First-principles data

Compound & Space group & Case & Functional & Result & experiment \\
\hline
NiAs-type MgSe & - & start: r²SCAN & G0W0 from r2SCAN & lowest direct r2SCAN+G0W0 bandgap 4.19 eV; lowest direct bandgap relative to the fundamental bandgap (one-shot GW from r2SCAN) 0.04 eV & MgSe (zinc blende, F-43m): band gap 4.05 eV (300 K) \\
CuAcSe2 & #14 & - & HSE06 & calculated bandgap energy 1.77 eV & - \\
Na3SbS4 & C2 & - & LDA & volume 24.0 A^3/atom & Na3SbS4 (P-421c): volume 23.39 Å³/atom (diffraction) \\
HgZn3Te4 & I-42m & - & the study of doping limits (r2SCAN, against HSE06's band edges) & p-type pinning level E_pin − E_VBM -0.45 eV; n-type doping limit (E_CBM − E_F) 0.29 eV & - \\
WLuC2 & #227 & - & r2SCAN & net spin moment 0.00 μB/atom & - \\
NbAlSrBaO6 & #216 & - & r2SCAN & net spin moment 0.00 μB/atom & - \\
WV2 & #69 & - & a learned potential, harmonic, on a structure that the potential relaxed and DFT didn't & lowest zone-center optical phonon frequency (MLIP, imaginary shown as negative) 148 cm⁻¹; ω_max(Γ) (MLIP, no LO-TO splitting) 266 cm⁻¹; phonon ω_min over cell-doubling q (ML potential, < 0 if imaginary) 56 cm⁻¹; MLIP minimum phonon frequency ω_min (negative if imaginary, otherwise 0) 0 cm⁻¹; highest phonon wavenumber calculated with a machine-learning force field 299 cm⁻¹; average vibrational frequency calculated with a machine-learned force field 198 cm⁻¹ & - \\
Mo15ErC8 & #8 & - & r2SCAN & volume 12.8 A^3/atom & - \\
YPt2Al & P63/mmc & interstitial He & r2SCAN & E_bind (single He interstitial) -1.51 eV; volume change on inserting one He atom 4.3 Å³; change in the cell's net magnetic moment due to a single helium interstitial 0.00 Bohr magnetons & - \\
Hg2CaO2 & #15 & - & r2SCAN, for its lowest face & specific surface energy 0.41 J/m^2; ionisation potential (IP) of the facet 5.69 eV & - \\
MoBiSrLiO6 & #11 & - & r2SCAN & formation energy from the elements -2.26 eV atom⁻¹ & - \\
ThPaSe4 & P2/m & no spin & r2SCAN+D4 & formation energy from the elements -1.68 eV atom⁻¹ & - \\